Calculated properties

We ran Boltzmann equation in r2SCAN+rVV10, with Be's mass set to 65.4 on BeGa2GeP4 [I-42m] (temperature: 300, mass of: Be, mass: 65.4) and found that its coherence fraction κ$_{C}$/(κ$_{P}$ + κ$_{C}$) at 300 K from r2SCAN BTE calculations with one element's mass modified is 0.44 %, its four-phonon contribution to the total scattering rate of heat-carrying phonons at 300 K with one element's mass modified (BTE, r2SCAN) is 8.5 %, its Λ$_{50}$ at 300 K (phonon BTE, r2SCAN, mass of one element changed) is 415.8 nm, its lattice thermal conductivity along the a axis at 300 K from the Boltzmann transport equation in r2SCAN with the atomic mass of one element changed is 64.51 W/(m K), its κ$_{L}$ along b at 300 K (r2SCAN, phonon BTE, modified mass for one element) is 64.51 W/(m K) and its c-axis lattice thermal conductivity at 300 K from the Boltzmann transport equation in r2SCAN with the atomic mass of one element altered is 63.66 W/(m K).

When the C$_{4}$Sc$_{3}$ (100) surface [P4/mcc] is calculated with r²SCAN, the γ$_{surf}$ is 1.47 J/m².

When 2H-LiTaSe2 [P63/mmc] is calculated with HSE, the heat of formation is -1.12 eV atom⁻¹.

We ran r2SCAN+rVV10 on InSe$_{3}$Y [R3m] and found that its average volume per atom is 28.6 Å³/atom.

When orthorhombic perovskite NbO$_{3}$Rb is calculated with r²SCAN, the r2SCAN electronic dielectric constant is 4.65.

When HfInNSc [P-6m2] is calculated with r²SCAN, the rigidity modulus is 92 GPa and the Young's modulus is 223 GPa.

We ran r2SCAN+U on O$_{5}$SV [C2] and found that its theoretical bandgap is 1.85 eV.

When NaO$_{8}$SbW$_{2}$ [P1] is calculated with r2SCAN+rVV10, the heat of formation is -2.13 eV atom⁻¹.

We ran r²SCAN on Cd$_{2}$NaPrS$_{4}$ [P-3m1] and found that its ρ is 4.25 g/cm^3 and its energy relative to competing phases is 45 meV atom⁻¹.

When B$_{2}$IrO$_{6}$Sc [R-3] is calculated with HSE, the theoretical bandgap is 3.58 eV.

When BaIr2P2 [P3221] is calculated with r²SCAN, the average volume per atom is 19.6 Å³/atom. Measurements on BaIr2P2 (I4/mmm) find a volume of 19.58 Å³/atom (diffraction).

We ran Boltzmann equation in PET-MAD, on a structure that the potential relaxed and DFT didn't on InBr3 [P6322] (temperature: 300) and found that its proportion of heat-carrying phonon scattering due to 4-phonon interactions at 300 K (Peierls-Boltzmann equation, machine-learning force field) is 10.9 %, its Λ at κ$_{cum}$/κ$_{L}$ = 0.5 (MLP-based phonon BTE, 300 K) is 24.6 nm, its κ$_{ph}$(300 K) along a from Boltzmann transport with a machine-learned force field is 0.64 W/(m K), its BTE-calculated LTC along the b axis at 300 K using a machine-learning force field (MLFF) is 0.64 W/(m K) and its lattice thermal conductivity along [001] at 300 K obtained by solving the BTE with MLIP force constants is 0.70 W/(m K).

We ran r2SCAN+rVV10 on Be$_{4}$CdSe$_{5}$ [I-4m2] and found that its average volume per atom is 19.1 Å³/atom.

We ran r²SCAN on B8 BeTe and found that its bulk elastic modulus is 69 GPa. Measurements on BeTe (zinc blende (B3), F-43m) find a bulk modulus of 66.8 GPa (powder, 300 K).

When F$_{31}$K$_{7}$Th$_{6}$ [R3] is calculated with HSE, the theoretical lowest direct bandgap is 9.21 eV.

We ran r²SCAN on C$_{12}$N$_{4}$Si$_{15}$ [I-43m] and found that its net spin moment is 0.00 Bohr magnetons per atom.

When LaLuO$_{6}$V$_{2}$ [Pmn2$_{1}$] is calculated with r2SCAN+U, the ρ is 7.33 g/cm^3 and the energy relative to competing phases is 22 meV atom⁻¹.

When the GeKNbO$_{5}$ (100) surface [P2$_{1}$/c] is calculated with r²SCAN, the γ$_{surf}$ is 0.68 J/m².

When MgRhTe [F-43m] (spin-orbit: if heavy) is calculated with Ziman's formula (on r2SCAN's electron-phonon coupling, with PBEsol's spin-orbit correction), the phonon-limited TCR at 300 K (r2SCAN, including any SOC correction) is 0.351 % per K.

We ran r²SCAN on the Si$_{6}$TaW$_{2}$ (110) surface [I4/mmm] and found that its electron work function is 4.20 eV.

When ordered Ra$_{2}$BaHf$_{2.5}$Ti$_{0.5}$O$_{9}$ [P-3m1] is calculated with r²SCAN, the bulk elastic modulus is 170 GPa.

When the In$_{3}$Ir$_{2}$RhZr$_{3}$ (10-10) surface [P-62m] is calculated with r²SCAN, the γ$_{surf}$ is 1.75 J/m².

We ran r²SCAN on AgScTe$_{2}$ [R-3m] and found that its bulk elastic modulus is 55 GPa.

We ran r2SCAN+rVV10 on B$_{16}$Mg$_{4}$ReRu$_{3}$ [Pm] and found that its heat of formation is -0.24 eV atom⁻¹.